First-principles data

DFT (r2SCAN) gives aluminum-site indium (InAl) in tetragonal Al2CS [P-4m2, no. 115] (substituted fraction x = 1/16) a computed widest DOS gap near the Fermi level EF of 0.836 eV and a computed gap between the highest occupied and lowest unoccupied levels of 0.836 eV.

When undoped Bi2Se3 (tetradymite, R-3m) is measured, the band gap is 0.27 eV (298 K). DFT (r2SCAN) gives bismuth-site titanium (TiBi) in α-dibismuth triselenide (substituted fraction x = 1/14) a computed widest DOS gap near the Fermi level EF of 0.771 eV and a computed gap between the highest occupied and lowest unoccupied levels of 0.038 eV.

In experiments on undoped AgSbS2 (miargyrite, monoclinic, Cc), the band gap is 1.72 eV (powder, diffuse reflectance spectroscopy). mBEEF predicts that antimony-site phosphorus (PSb) in orthorhombic silver antimony disulfide (AgSbS2) [Pnma, no. 62] (substituted fraction x = 1/8) has a computed widest DOS gap near the Fermi level EF of 1.494 eV and a computed gap between the highest occupied and lowest unoccupied levels of 1.494 eV.

rVV10 predicts that neutral copper at an interstitial site (Cu(i)) in trigonal Mn2GeI6 [P-31m, no. 162] (27-atom simulation cell) (remark: not the ground state) has a computed widest DOS gap near the Fermi level EF of 0.944 eV and a computed gap between the highest occupied and lowest unoccupied levels of 0.228 eV.

hybrid DFT (HSE06) gives a neutral vacant oxygen site (VO) (4-fold site) in orthorhombic AcScO3 [Imma, no. 74] (30-atom simulation cell) a computed widest DOS gap near the Fermi level EF of 3.270 eV and a computed gap between the highest occupied and lowest unoccupied levels of 1.986 eV.

hybrid DFT (HSE06) gives a neutral vacant selenium site (VSe) (site 7 of 8) in triclinic Cu4Ga3AlSe8 [P1, no. 1] (32-atom simulation cell) a computed widest DOS gap near the Fermi level EF of 1.748 eV and a computed gap between the highest occupied and lowest unoccupied levels of 1.748 eV.

r2SCANh predicts that tetragonal Tl6SBr4 [P4/mnc, no. 128] has a computed widest DOS gap near the Fermi level EF of 2.488 eV and a computed gap between the highest occupied and lowest unoccupied levels of 2.488 eV.

DD-RSH-CAM gives rhombohedral Na2ScAgCl6 [R3, no. 146] a computed widest DOS gap near the Fermi level EF of 6.888 eV and a computed gap between the highest occupied and lowest unoccupied levels of 6.888 eV.

B3PW91 predicts that nitrogen-site phosphorus (PN) (site 7 of 8) in monoclinic Sc5In2GaN8 [Cm, no. 8] (substituted fraction x = 1/32) has a computed widest DOS gap near the Fermi level EF of 2.464 eV and a computed gap between the highest occupied and lowest unoccupied levels of 2.464 eV.

evGW0@r2SCAN predicts that orthorhombic Hf3ZrO8 [Amm2, no. 38] has a computed widest DOS gap near the Fermi level EF of 6.418 eV and a computed gap between the highest occupied and lowest unoccupied levels of 6.418 eV.

hybrid DFT (HSE06) predicts that trigonal Cd2ZnSSe2 [P3m1, no. 156] has a computed widest DOS gap near the Fermi level EF of 1.608 eV and a computed gap between the highest occupied and lowest unoccupied levels of 1.608 eV.

DFT (LDA) gives silicon-site phosphorus (PSi) (next to 1 Si and 3 Te) in triclinic Si2Te2I [P-1, no. 2] (substituted fraction x = 1/12) (remark: doubtful: the moment doesn't fit the electron count, so bands are partly filled on this k-mesh) a computed widest DOS gap near the Fermi level EF of 0.592 eV and a computed gap between the highest occupied and lowest unoccupied levels of 0.000 eV.

hybrid DFT (HSE06) predicts that Bi2O2Te [I4/mmm] has a computed widest DOS gap near the Fermi level EF of 0.301 eV and a computed gap between the highest occupied and lowest unoccupied levels of 0.301 eV.

In the lab, Bi4Ge3O12 (I-43d) shows a band gap of 4.1 eV (eulytite, 298 K, approximate). N12 predicts that BGO (bismuth orthogermanate) has a computed widest DOS gap near the Fermi level EF of 3.820 eV and a computed gap between the highest occupied and lowest unoccupied levels of 3.820 eV.

DFT (LDA) gives As substituting for Se in Cd2ZnSeTe2 [Cm] (1 in 6) a computed widest DOS gap near the Fermi level EF of 0.445 eV and a computed gap between the highest occupied and lowest unoccupied levels of 0.000 eV.

hybrid DFT (HSE06) gives lithium-site cadmium (CdLi) (site 1 of 3) in monoclinic Li5ReO6 [C2/m, no. 12] (substituted fraction x = 1/20) a computed widest DOS gap near the Fermi level EF of 2.376 eV, a computed gap between the highest occupied and lowest unoccupied levels of 0.167 eV, a net spin magnetization integrated over the cell of 1 μB and a maximum atom-resolved spin moment of 0.265 μB.

DD-PBE0 predicts that cubic indium pyrosilicate (In2Si2O7) [Fd-3m, no. 227] has a computed widest DOS gap near the Fermi level EF of 4.281 eV and a computed gap between the highest occupied and lowest unoccupied levels of 4.281 eV.

DFT-PBEsol predicts that Mg substituting for V in NbVO5 [Pnma] (1 in 4) has a computed widest DOS gap near the Fermi level EF of 1.780 eV and a computed gap between the highest occupied and lowest unoccupied levels of 0.000 eV.

Experimentally, undoped CuWO4 (P-1) has a band gap of 2.25 eV. CAM-B3LYP predicts that tungsten-site yttrium (YW) in monoclinic wolframite-type cupric tungstate [P2/c, no. 13] (substituted fraction x = 1/4) (remark: not the ground state; doubtful: the cell isn't fully relaxed) has a computed widest DOS gap near the Fermi level EF of 4.064 eV, a computed gap between the highest occupied and lowest unoccupied levels of 4.064 eV, a net spin magnetization integrated over the cell of 3 μB and a maximum atom-resolved spin moment of 1.161 μB.

HISS gives Sr2AlNbO6 [I4/m] a computed widest DOS gap near the Fermi level EF of 5.346 eV and a computed gap between the highest occupied and lowest unoccupied levels of 5.346 eV.

hybrid DFT (HSE06) gives neutral manganese on the tin site (MnSn) in rhombohedral ZnMn2SnO6 [R3, no. 146] (40-atom simulation cell) (remark: doubtful) a computed widest DOS gap near the Fermi level EF of 1.318 eV.

DFT (LDA) predicts that monoclinic In3Ga3SeTe5 [Cm, no. 8] has a computed widest DOS gap near the Fermi level EF of 0.678 eV and a computed gap between the highest occupied and lowest unoccupied levels of 0.678 eV.

PBEsol+U gives rhombohedral InAlO3 [R3, no. 146] a computed widest DOS gap near the Fermi level EF of 2.643 eV and a computed gap between the highest occupied and lowest unoccupied levels of 2.643 eV.

r2SCAN0 gives a neutral Br interstitial in Sr2H2BrI [P4mm] (24-atom cell) a computed widest DOS gap near the Fermi level EF of 2.691 eV, a computed gap between the highest occupied and lowest unoccupied levels of 2.582 eV, a net spin magnetization integrated over the cell of 1 μB and a maximum atom-resolved spin moment of 0.083 μB.

GW (G₀W₀@r2SCAN) predicts that orthorhombic disilicon dinitride oxide (Si2N2O) [Cmc2_1, no. 36] has a computed widest DOS gap near the Fermi level EF of 7.264 eV and a computed gap between the highest occupied and lowest unoccupied levels of 7.264 eV.

DD-RSH-CAM predicts that sulfur-site arsenic (AsS) in orthorhombic Mg2OS [Pmmn, no. 59] (substituted fraction x = 1/8) has a computed widest DOS gap near the Fermi level EF of 2.233 eV, a computed gap between the highest occupied and lowest unoccupied levels of 2.109 eV, a net spin magnetization integrated over the cell of 1 μB and a maximum atom-resolved spin moment of 0.335 μB.

hybrid DFT (HSE06) gives ZnIn5As5Sb [Fmm2] (far pair) a computed widest DOS gap near the Fermi level EF of 0.310 eV and a computed gap between the highest occupied and lowest unoccupied levels of 0.000 eV.

r2SCAN+rVV10 predicts that Li2CaHfF8 [I-4] has a computed widest DOS gap near the Fermi level EF of 7.829 eV and a computed gap between the highest occupied and lowest unoccupied levels of 7.829 eV.

DFT (r2SCAN) gives triclinic Cd3B2O6 [P-1, no. 2] a computed widest DOS gap near the Fermi level EF of 2.216 eV and a computed gap between the highest occupied and lowest unoccupied levels of 2.216 eV.

LC-ωPBE gives tetragonal Sn5PbSiO8 [P-4m2, no. 115] (middle dopant–dopant configuration) a computed widest DOS gap near the Fermi level EF of 6.565 eV and a computed gap between the highest occupied and lowest unoccupied levels of 6.565 eV.

DFT (r2SCAN) predicts that manganese-site chromium (CrMn) in orthorhombic lithium permanganate (LiMnO4) [Cmcm, no. 63] (25% Cr doping) (remark: doubtful) has a computed widest DOS gap near the Fermi level EF of 1.036 eV.

vdW-DF-cx predicts that a neutral vacant cesium site (VCs) (18-fold site) in rhombohedral Cs3Li3As2 [R-3m, no. 166] (32-atom simulation cell) has a computed widest DOS gap near the Fermi level EF of 1.088 eV and a computed gap between the highest occupied and lowest unoccupied levels of 0.000 eV.